DFT-r2SCAN predicts that InTaO4 (space group Cmmm) (remark: without LO-TO splitting) has a maximum zone-center phonon frequency (no LO-TO splitting) of 813 cm⁻¹. Experimentally, InTaO4 (P2/c) has a highest zone-centre phonon of 829 cm⁻¹ (powder, Raman scattering).

PET-OMat-S (machine-learned potential) predicts that C15 TaV2 (-2% uniaxial strain parallel to [110]) (remark: without LO-TO splitting) has a maximum zone-center phonon frequency (no LO-TO splitting) of 354 cm⁻¹.

r2SCAN+D3(BJ) predicts that Ga2AlTe3 (space group C2/m) (-2.4% uniaxial strain parallel to [010]) (remark: without LO-TO splitting) has a maximum zone-center phonon frequency (no LO-TO splitting) of 386 cm⁻¹.

DFT-r2SCAN predicts that VNb2Rh3 (space group P4/mmm) (remark: without LO-TO splitting) has a maximum zone-center phonon frequency (no LO-TO splitting) of 259 cm⁻¹.

DFT-PBEsol gives Ba2YAgO4 (space group P4/mmm) (remark: without LO-TO splitting) a maximum zone-center phonon frequency (no LO-TO splitting) of 642 cm⁻¹.

PET-OMAD-S (machine-learned potential) gives InGaAl2O6 (space group R-3) (remark: without LO-TO splitting) a maximum zone-center phonon frequency (no LO-TO splitting) of 681 cm⁻¹.

DFT-PBEsol predicts that Sc3Ni2Zn (space group P4/mmm) (ε_biax = +2.4% in the (100) plane, all other strains zero) (remark: without LO-TO splitting) has a maximum zone-center phonon frequency (no LO-TO splitting) of 254 cm⁻¹.

MACE-MPA-0 (machine-learned potential) predicts that Sc2GeC (space group R3m) (remark: without LO-TO splitting) has a maximum zone-center phonon frequency (no LO-TO splitting) of 435 cm⁻¹.

MACE-MPA-0 (machine-learned potential) predicts that AuPdIn (space group C2/m) (remark: without LO-TO splitting) has a maximum zone-center phonon frequency (no LO-TO splitting) of 147 cm⁻¹.

WC predicts that Hf3Zn (space group Pm-3m) (remark: without LO-TO splitting) has a maximum zone-center phonon frequency (no LO-TO splitting) of 160 cm⁻¹.

PET-OMat-S (machine-learned potential) gives HfVNi2Ge4 (space group P4mm) (remark: without LO-TO splitting) a maximum zone-center phonon frequency (no LO-TO splitting) of 269 cm⁻¹.

GFN1-xTB (tight binding) gives Al3Ga2PAs4 (space group Imm2) (at 2 GPa) (remark: without LO-TO splitting) a maximum zone-center phonon frequency (no LO-TO splitting) of 398 cm⁻¹.

PET-OMat-S (machine-learned potential) predicts that AlB2-type ScB2 (space group P6/mmm) (+1.6% biaxial strain in the (0001) plane, other dimensions held) (remark: without LO-TO splitting) has a maximum zone-center phonon frequency (no LO-TO splitting) of 709 cm⁻¹.

EAM (force field) predicts that TiCu2Al (space group P2/m) (remark: without LO-TO splitting) has a maximum zone-center phonon frequency (no LO-TO splitting) of 340 cm⁻¹.

DFT-PBEsol predicts that CaBePH (space group P3m1) (remark: without LO-TO splitting) has a maximum zone-center phonon frequency (no LO-TO splitting) of 1390 cm⁻¹.

PET-OMat-S (machine-learned potential) predicts that Ta4WV (space group P4/mmm) (remark: without LO-TO splitting) has a maximum zone-center phonon frequency (no LO-TO splitting) of 201 cm⁻¹.

MACE-MPA-0 (machine-learned potential) predicts that Ti3Ir2NiZnAl2 (space group Amm2) (remark: without LO-TO splitting) has a maximum zone-center phonon frequency (no LO-TO splitting) of 293 cm⁻¹.

DFT-r2SCAN predicts that MgCN2 (space group I-4m2) (remark: without LO-TO splitting) has a maximum zone-center phonon frequency (no LO-TO splitting) of 2130 cm⁻¹.

DFT-HSE06 predicts that Zr2PtNiGe2 (space group R3m) (remark: without LO-TO splitting) has a maximum zone-center phonon frequency (no LO-TO splitting) of 243 cm⁻¹.

CHGNet 0.3.0 (machine-learned potential) gives LaNiO4 (space group P-1) (remark: without LO-TO splitting) a maximum zone-center phonon frequency (no LO-TO splitting) of 937 cm⁻¹.

DFT-r2SCAN predicts that Ga3Al2N5 (space group I-4m2) (at a pressure of 6 GPa) (remark: without LO-TO splitting) has a maximum zone-center phonon frequency (no LO-TO splitting) of 826 cm⁻¹.

rVV10 predicts that Sn2In2Te5 (space group P-3m1) (remark: without LO-TO splitting) has a maximum zone-center phonon frequency (no LO-TO splitting) of 133 cm⁻¹.

DFT-PBEsol predicts that Ba2TcH7 (space group Cm) (remark: without LO-TO splitting) has a maximum zone-center phonon frequency (no LO-TO splitting) of 1938 cm⁻¹.

DFT-r2SCAN predicts that scheelite LaNbO4 (-3% uniaxial strain parallel to [001]) (remark: without LO-TO splitting) has a maximum zone-center phonon frequency (no LO-TO splitting) of 805 cm⁻¹. Experiment gives LaNbO4 (C2/c) a highest zone-centre phonon of 803 cm⁻¹ (at room temperature, by Raman spectroscopy, on a polycrystal).

DFT-r2SCAN gives Ni2Ga2Sn (space group P-3m1) (remark: without LO-TO splitting) a maximum zone-center phonon frequency (no LO-TO splitting) of 265 cm⁻¹.

DFT-HSE06 predicts that BaAu3Ga2 (space group P6/mmm) (on the lattice of BaPd3Ga2) (remark: without LO-TO splitting) has a maximum zone-center phonon frequency (no LO-TO splitting) of 224 cm⁻¹.

PET-OMat-S (machine-learned potential) gives BaSrCaFeO5 (space group Imm2) (at a pressure of 2 GPa) (remark: without LO-TO splitting) a maximum zone-center phonon frequency (no LO-TO splitting) of 580 cm⁻¹.

r2SCAN+rVV10 gives GeSb2Te4 (space group R3m) (uniaxially strained by +3% along [11-20], zero transverse strain) (remark: without LO-TO splitting) a maximum zone-center phonon frequency (no LO-TO splitting) of 180 cm⁻¹. Experimentally, GeSb2Te4 (alloy, R-3m) has a highest zone-centre phonon of 172.5 cm⁻¹ (film, Raman scattering at 633 nm).

HSE06+D3(BJ) gives TiTe2 (space group P63mc) (+1.5% equibiaxial strain in (0001)) (remark: without LO-TO splitting) a maximum zone-center phonon frequency (no LO-TO splitting) of 308 cm⁻¹.

PET-OMat-S (machine-learned potential) gives LaCoSn5 (space group P4/mmm) (remark: without LO-TO splitting) a maximum zone-center phonon frequency (no LO-TO splitting) of 163 cm⁻¹.

PET-MAD-S 1.6 (machine-learned potential) gives In3GaAsSb3 (space group R3m) (remark: without LO-TO splitting) a maximum zone-center phonon frequency (no LO-TO splitting) of 213 cm⁻¹.

DFT-PBEsol gives WPd2 (space group Immm) (remark: without LO-TO splitting) a maximum zone-center phonon frequency (no LO-TO splitting) of 228 cm⁻¹.